Simulation summary

r2SCAN predicts that InVNAs in No. 156 (remark: doubtful) has an enthalpy of formation of -0.2 eV per atom. r2SCAN gives AgCuTi in No. 156 (remark: without LO-TO splitting) a highest optical phonon frequency at Γ of 239 cm-1. PET-OMAD-S (machine-learned potential) gives PbCdSe2 in R-3m an arithmetic mean of the Voigt and Reuss shear moduli of 23.98 GPa, an aggregate Young's modulus Y (VRH) of 63.11 GPa, an elastic constant C11 of 85.04 GPa, an elastic constant C12 of 40.99 GPa, an elastic constant C13 of 43.37 GPa and an elastic constant C33 of 88.64 GPa. MACE-MPA-0 (machine-learned potential) predicts that α-Sn in No. 227 (under biaxial strain of +3% in the (001) plane) has a strain-induced change in total energy of 7.593 meV atom⁻¹ and a mean in-plane stress σ∥ (positive = tensile) of 1.085 GPa. RPBE predicts that Li2CaPbO4 in No. 121 has an enthalpy of formation of -1.8 eV per atom. r2SCAN predicts that NiIr3 in P4/mmm has a compression modulus of 334 GPa. PBEsol gives NbRe in No. 67 a density of 14.54 g cm⁻³, an average nearest-neighbor distance ⟨dNN⟩ of 2.694 Å, a lattice constant a of 3.139 Å, a unit-cell edge length b of 4.503 Å, a c-axis length of 9.021 Å and an average distance from the Re site to its 14 nearest neighbors of 2.900 Å. In experiments on Nb0.5Re0.5 (alloy, σ, P42/mnm), the density is 14.4 g/cm³. PBEsol gives periclase (MgO) (under biaxial strain of -2.4% in the (001) plane) a cell volume per atom of 9 Å³ per atom. As measured, unstrained MgO (Fm-3m) has a volume of 9.34 Å³/atom (diffraction). PBEsol gives NiAs-type PtSn in No. 194 (under biaxial strain of -2.4% in the (0001) plane) a cell volume per atom of 19 Å³ per atom. In experiments on unstrained PtSn (P63/mmc), the volume is 19.81 Å³/atom (diffraction). MS2 gives CdHgS2 in P-4m2 a calculated band gap Eg of 0.5 eV. PBE+rVV10L gives hcp Ag an ab-plane ρ × λ of 8.248 10⁻¹⁶ Ω m² and a ρλ product along [001] of 8.936 10⁻¹⁶ Ω m². r2SCAN predicts that SrSi2 in No. 191 (constrained to the SrGa2 lattice) has an average nearest-neighbor distance ⟨dNN⟩ of 2.812 Å and an average distance from the Si site to its 3 nearest neighbors of 2.492 Å. PBEsol gives ordered BaAl0.5Ga0.5SiH in No. 8 a compression modulus of 53 GPa. LDA gives wurtzite AlN in P63mc an effective mass of electrons of 0.31 m_0. LDA predicts that SrZn5 in P6/mmm has a density of electronic states g(E) within roughly 0.2 eV on either side of the Fermi level of 0.325 states/eV per atom. LDA predicts that YScP2O8 in No. 119 has an enthalpy of formation of -3.3 eV per atom. PW91 gives rhombohedral BaTiO3 (7.5 GPa) a calculated lowest direct band-gap energy E_dir of 2.353 eV. In the lab, BaTiO3 (tetragonal, P4mm) at ambient pressure shows a smallest direct gap of 3.05 eV (single crystal, 298 K, from k^2 extrapolation, optical absorption edge). PBE+D3 predicts that B6O in R-3m (remark: doubtful) has a directional harmonic mean hole mass ⟨1/mh*⟩⁻¹ of 0.560 m_0. PBE predicts that zinc-blende AlP in No. 216 (under biaxial strain of +0.5% in the (001) plane) has a directional harmonic mean hole mass ⟨1/mh*⟩⁻¹ of 0.351 m_0. PET-OMAD-S (machine-learned potential) gives Li2AuSn in No. 216 (16 GPa) (remark: without LO-TO splitting) a highest optical phonon frequency at Γ of 434 cm-1. r2SCAN gives NiAg2Al in No. 216 (constrained to the NiCu2Al lattice) an elastic constant C44 of 136.6 GPa, a maximum spin magnetic moment on a single atom of 0.000 μ_B and a ν_VRH of 0.444. PBE predicts that ordered Sc0.5Al0.5N in No. 156 (under biaxial strain of -4.5% in the (0001) plane) has a directional harmonic mean hole mass ⟨1/mh*⟩⁻¹ of 1.526 m_0, a strain-induced change in total energy of 43.50 meV atom⁻¹ and a mean in-plane stress σ∥ (positive = tensile) of -13.22 GPa. r2SCAN predicts that hcp Hf (remark: doubtful) has a ⟨vF⟩ of 4.384 10⁵ m/s. r2SCAN predicts that CaMg2As2 in P-3m1 has a directional harmonic mean hole mass ⟨1/mh*⟩⁻¹ of 0.287 m_0.